Calculated properties

When orthorhombic CdCa2S3 (space group Fdd2, #43) is calculated with r2SCAN (remark: or more), the largest principal effective mass of holes is 50 m₀.
We ran a search for surface states (r²SCAN) on rhombohedral Mg2Ge3O8 (space group R-3m, #166) and found that its calculated part of the energy gap E_g taken up by surface states is 0.00 eV, its calculated band gap narrowing due to occupied surface states is 0.00 eV and its calculated extension of empty surface states into the gap from the conduction band edge is 0.00 eV.
We ran r2SCAN on rhombohedral Ga3Ru4W (space group R-3m, #166) and found that its total magnetic moment per atom is 0.00 μB per atom.
We ran r2SCAN on trigonal Hf2LaN3 (space group P-3m1, #164) and found that its modulus of rigidity (G) is 148 GPa and its tensile modulus is 357 GPa.
We ran r²SCAN+rVV10 on trigonal PtBa2K2 (space group P-3m1, #164) and found that its E_f is -0.40 eV per atom.
When a (10-11)-oriented surface of hexagonal RuMnAs (space group P-62m, #189) is calculated with r2SCAN, the work function Φ is 4.34 eV.
We ran r2SCAN on triclinic Sc24MnSe24S23 (space group P1, #1) and found that its E_f is -1.67 eV per atom.
When the (101) surface of CrB-type YGe (space group Cmcm) is calculated with r2SCAN, the γ_surf is 1.03 J/m^2.
When hexagonal ZnCaSi (space group P63/mmc, #194) is calculated with r²SCAN+rVV10, the B_0 is 62 GPa.
We ran r2SCAN on rhombohedral CoFe6Ge (space group R-3m, #166) and found that its modulus of rigidity (G) is 70 GPa and its tensile modulus is 185 GPa.
When rhombohedral Hf7Sr2O16 (space group R-3, #148) is calculated with r²SCAN, quasi-harmonic to first order, the mean linear thermal expansion coefficient at 300 K from r2SCAN is 6.9 ×10⁻⁶ K⁻¹, the average linear thermal expansion coefficient from 300 to 1000 K calculated with r2SCAN is 8.0 ×10⁻⁶ K⁻¹, the Grüneisen γ (300 K, r²SCAN) is 1.56 and the r2SCAN thermal pressure coefficient at 300 K is 4.00 MPa/K.
When the (150) surface of PtAuAsS2 (space group Cmc21) is calculated with r2SCAN, the γ_surf is 0.57 J/m^2.
When Y2ZnTe (space group Cmcm) is calculated with r2SCAN, the B_0 is 62 GPa.
When hexagonal iron monogermanide (elements: metals) is calculated with r2SCAN (remark: another defect is cheaper), the minimum site-exchange energy of two unlike atoms is 2.88 eV.
When a (2-1-12)-oriented surface of trigonal Hf6CO (space group P-31c, #163) is calculated with r2SCAN, the work function Φ is 3.97 eV.
When BaPt2Ga2 (space group P21/c) is calculated with r2SCAN, the calculated density is 9.67 g/cm^3, the decomposition energy (negative if stable) is -57 meV atom⁻¹, the E_coh is 4.74 eV per atom and the D(E_F) is 0.38 per eV per atom.
When ZnMn3N (Pm-3m) is measured, the volume is 11.88 Å³/atom (diffraction). When ZnMn3N antiperovskite is calculated with r2SCAN, the volume per atom is 12.3 Å3/atom.
When a (010)-oriented surface of monoclinic BiSrO3 (space group P21/c, #14) is calculated with HSE06, as a correction to r²SCAN+rVV10 (remark: about 0.8 eV less on a face of like energy), the IP (HSE06) is 5.16 eV and the E_vac − E_CBM (HSE06, most stable face) is 3.96 eV.
We ran r2SCAN on tetragonal Au8Ta (space group I4/mmm, #139) and found that its total magnetic moment per atom is 0.00 μB per atom.
When tetragonal HfMgSb (space group I4/mmm, #139) is calculated with r2SCAN, the B_0 is 75 GPa.
When monoclinic Os35RuTb18Si36 (space group C2, #5) is calculated with r2SCAN (remark: 4f moments left out), the total magnetic moment per atom is 0.00 μB per atom.
When LiSr2Zn (space group Amm2) (compare: mixture) is calculated with RPBE against the same mixture relaxed again, the RPBE energy relative to the mixture of competing phases is 2 meV atom⁻¹.
We ran r²SCAN+rVV10 on a neutral sulfur-site vacancy in monoclinic In2MgCu2S5 (space group Cm, #8) and found that its net magnetic moment of the vacancy supercell relative to the pristine supercell is 0.00 μ_B.
When half-Heusler ScPtSb (space group F-43m) is calculated with r²SCANh, the total magnetic moment per atom is 0.00 μB per atom.